NiAs-type RhTe by PBEsol → volume 19.5 Å³/atom; vs experiment: volume 19.51 Å³/atom (diffraction)
ordered In0.4Ga0.6P (R3m), 6 GPa by PBEsol0 → calculated smallest direct gap 2.459 eV; vs experiment: In0.4Ga0.6P (alloy, F-43m): band gap 1.85 eV (approximate, 30-35 nm film made by In ion implantation into GaP(111) and annealing)
Zr3Si3N8 (R3) by PBEsol → elastic constant C13 87.48 GPa, elastic constant C33 349.4 GPa, elastic constant C44 66.69 GPa, Poisson's ratio (Hill average) 0.302, longitudinal speed of sound in a polycrystal 7.313 km/s, transverse speed of sound in a polycrystal 3.893 km/s
Al3TaLaSr3O12 (Amm2), +1.6% [100] uniaxial strain, lateral dimensions fixed by MACE-MPA-0 (machine-learned potential) → energy relative to the unstrained cell 2.567 meV/atom, uniaxial stress, positive in tension 4.220 GPa
NbTaCN (R3m) by PBE → density of states within about 0.2 eV of the Fermi level 0.294 states/eV per atom, mean Fermi velocity 7.918 10⁵ m/s
PtRb2I6 (Fm-3m) by GLLB-SC → calculated band gap 0.91 eV; vs experiment: optical gap 1.33 eV (powder)
CuYK2I6 (Fm-3m) by PBEsol → volume 38.4 Å³/atom
SnHfZn2O6 (R3), biaxially strained by -1% in the (0001) plane by PBEsol (remark: doubtful) → mean in-plane stress, positive in tension -3.298 GPa
ordered CuCl0.25I0.75 (Cm), 1 GPa by GFN1-xTB (tight binding) → mean electron effective mass 0.22 m_e
Bi2S3, nanosheet by r2SCAN → electron affinity 5.25 eV
tetragonal HfSrO3 by PBEsol → volume 13.5 Å³/atom
MnFe2Ni9 (P4/mmm) by PBE → volume 11.2 Å³/atom
ordered Sn0.5Ge0.5Se, nanosheet by LDA → mean electron effective mass 0.12 m_e
Al2Zn3Ge3N8 (Cmm2), 5 GPa by PBEsol → lattice constant a 6.325 Å, lattice constant b 6.331 Å, lattice constant c 8.783 Å, density 5.478 g/cm³, mean distance to the nearest neighbour 1.843 Å, shortest distance from N to its first shell of neighbours 1.779 Å
ordered CdS0.5Se0.5 (P3m1) by PBE → calculated smallest direct gap 0.684 eV
ZrO2 (P42/nmc) by PET-OMAD-S (machine-learned potential) → elastic constant C44 40.77 GPa, Poisson's ratio (Hill average) 0.308, longitudinal speed of sound in a polycrystal 6.865 km/s, transverse speed of sound in a polycrystal 3.616 km/s, elastic Debye temperature 539.9 K; vs experiment: Poisson's ratio 0.31 (tetragonal, TZP ceramic); ZrO2 (phase not stated): longitudinal speed of sound 7020 m/s (ceramic, sample density 5.70 g/cm3), transverse speed of sound 3660 m/s (ceramic, sample density 5.70 g/cm3)